Computed values

Task: estimate the r²SCAN result for Ca1 Nb2 S6 (space group P6̄2m).
Answer: net magnetization 0.00 μB/atom

Q: What does r2SCAN+U give for O6 Si1 Ti3 (space group Pca2₁)?
A: The net magnetization is 0.00 μB/atom.

Q: What does r²SCAN give for Hf3V2O8 (space group P2/m)?
A: The net magnetization is 0.00 μB/atom.

Task: estimate the r²SCAN result for LaMn2Ge2 (space group I4/mmm).
Answer: net magnetization 0.00 μB/atom
As measured, it has a saturation moment per atom of 0.624 μB (single crystal, 10 K, SQUID magnetometry).

Task: estimate the r2SCAN+rVV10 result for Al2 Fe1 Ni1 S5 (space group R3m).
Answer: net magnetization 0.22 μB/atom

Q: What does r2SCAN+rVV10 give for As1 H2 Li5 (space group Cmmm)?
A: The net magnetization is 0.00 μB/atom.

Q: What does r²SCAN give for Al15 Cu4 Ga1 La5 (space group I4mm)?
A: The net magnetization is 0.00 μB/atom.

Q: What does r2SCAN+rVV10 give for F6 H3 Mo1 N1 (space group Cm)?
A: The net magnetization is 0.00 μB/atom.

Q: What does r2SCAN+rVV10 give for In1 N1 Sc1 (space group P4/nmm)?
A: The net magnetization is 0.00 μB/atom.

Q: What does r²SCAN give for Au4 O4 Zr1 (space group C2)?
A: The net magnetization is 0.00 μB/atom.

Q: What does r2SCAN+rVV10 give for At3 O4 P1 (space group Cccm)?
A: The net magnetization is 0.00 μB/atom.

Task: estimate the r2SCAN+U result for cobalt(II) oxide (CoO) (space group P4₂/mmc).
Answer: net magnetization 0.00 μB/atom